{"formula": "LuScO3", "sg": "P63cm", "xc": "r²SCAN", "average volume per atom [Å^3/atom]": 12.9}
{"formula": "Ba2AuO4", "sg": "I4/mmm", "xc": "r²SCAN", "average volume per atom [Å^3/atom]": 16.4}
{"formula": "K2LiBi", "sg": "Cmcm", "xc": "r2SCAN+rVV10", "average volume per atom [Å^3/atom]": 36.6}
{"formula": "triclinic C18H24Au2Cl2N8P2", "sg": "P-1, triclinic", "xc": "r2SCAN+rVV10", "average volume per atom [Å^3/atom]": 10.9}
{"formula": "trigonal CNP2Zr4", "sg": "P-3m1, trigonal", "xc": "r²SCAN", "average volume per atom [Å^3/atom]": 15.5}
{"formula": "tetragonal BaLaMg2Ni", "sg": "P4/mmm, tetragonal", "xc": "r²SCAN", "average volume per atom [Å^3/atom]": 29.2}
{"formula": "hexagonal AsC2SnZr4", "sg": "P-6m2, hexagonal", "xc": "r²SCAN", "average volume per atom [Å^3/atom]": 17.3}
{"formula": "trigonal BiO6SnTa", "sg": "P-31c, trigonal", "xc": "r²SCAN", "average volume per atom [Å^3/atom]": 13.7}
{"formula": "Zr3C2", "sg": "P-3m1", "xc": "r²SCAN", "average volume per atom [Å^3/atom]": 15.8}
{"formula": "triclinic F19O5V6", "sg": "P1, triclinic", "xc": "r2SCAN+U+rVV10", "average volume per atom [Å^3/atom]": 12.3}
{"formula": "monoclinic NpO8P2Ra", "sg": "C2/c, monoclinic", "xc": "r²SCAN", "average volume per atom [Å^3/atom]": 13.6}
{"formula": "tetragonal F4NaTb", "sg": "I4_1/amd, tetragonal", "xc": "r²SCAN", "average volume per atom [Å^3/atom]": 13.1}
{"formula": "MgTa2N3", "sg": "P63/mcm", "xc": "r²SCAN", "average volume per atom [Å^3/atom]": 10.2}
{"formula": "CaTmAgTe3", "sg": "P21/m", "xc": "r2SCAN+rVV10", "average volume per atom [Å^3/atom]": 29.1}
{"formula": "tetragonal BaBr4Co", "sg": "I4_1/amd, tetragonal", "xc": "r2SCAN+U+rVV10", "average volume per atom [Å^3/atom]": 36.6}
{"formula": "C14 Mn2Pr", "xc": "r²SCAN", "average volume per atom [Å^3/atom]": 21.8}
{"formula": "orthorhombic AgSr2Zn3", "sg": "Fmmm, orthorhombic", "xc": "r²SCAN", "average volume per atom [Å^3/atom]": 25.6}
{"formula": "tetragonal Ca4ScSe5", "sg": "I4/mmm, tetragonal", "xc": "r2SCAN+rVV10", "average volume per atom [Å^3/atom]": 24.4}
{"formula": "hexagonal CdSnSr", "sg": "P6_3mc, hexagonal", "xc": "r²SCAN", "average volume per atom [Å^3/atom]": 29.2}
{"formula": "tetragonal BaFe2NdO5", "sg": "P4/mmm, tetragonal", "experiment": "volume = 13.44 Å³/atom (diffraction)", "xc": "r2SCAN+U", "average volume per atom [Å^3/atom]": 13.3}
{"formula": "orthorhombic AgMg3Pt2", "sg": "Cmmm, orthorhombic", "xc": "r²SCAN", "average volume per atom [Å^3/atom]": 16.3}
{"formula": "hexagonal Al5Ni2", "sg": "P6_3/mmc, hexagonal", "xc": "r²SCAN", "average volume per atom [Å^3/atom]": 13.9}
{"formula": "orthorhombic Ge2PtY", "sg": "Cmcm, orthorhombic", "xc": "r²SCAN", "average volume per atom [Å^3/atom]": 19.6}
{"formula": "tetragonal MnRh4Sb3Sr2", "sg": "P-4m2, tetragonal", "xc": "r²SCAN", "average volume per atom [Å^3/atom]": 21.2}
{"formula": "triclinic F11Fe6O", "sg": "P1, triclinic", "xc": "r2SCAN+U", "average volume per atom [Å^3/atom]": 12.0}
{"formula": "monoclinic Cs3KO8Tc2", "sg": "C2/m, monoclinic", "xc": "r²SCAN", "average volume per atom [Å^3/atom]": 21.5}
{"formula": "tetragonal CaIn5Ir", "sg": "P4/mmm, tetragonal", "xc": "r²SCAN", "average volume per atom [Å^3/atom]": 23.3}
{"formula": "trigonal Ir12Si7Sr2", "sg": "P-3, trigonal", "xc": "r²SCAN", "average volume per atom [Å^3/atom]": 15.3}
{"formula": "monoclinic B4CuO10Y2", "sg": "P2_1/c, monoclinic", "xc": "r2SCAN+U", "average volume per atom [Å^3/atom]": 9.1}
{"formula": "monoclinic Ca3Si4Sr2", "sg": "P2_1/c, monoclinic", "xc": "r²SCAN", "average volume per atom [Å^3/atom]": 27.4}
{"formula": "trigonal BaCaGe2Zn2", "sg": "P-3m1, trigonal", "xc": "r²SCAN", "average volume per atom [Å^3/atom]": 24.4}
{"formula": "orthorhombic La2Mg5", "sg": "Ibam, orthorhombic", "xc": "r²SCAN", "average volume per atom [Å^3/atom]": 28.5}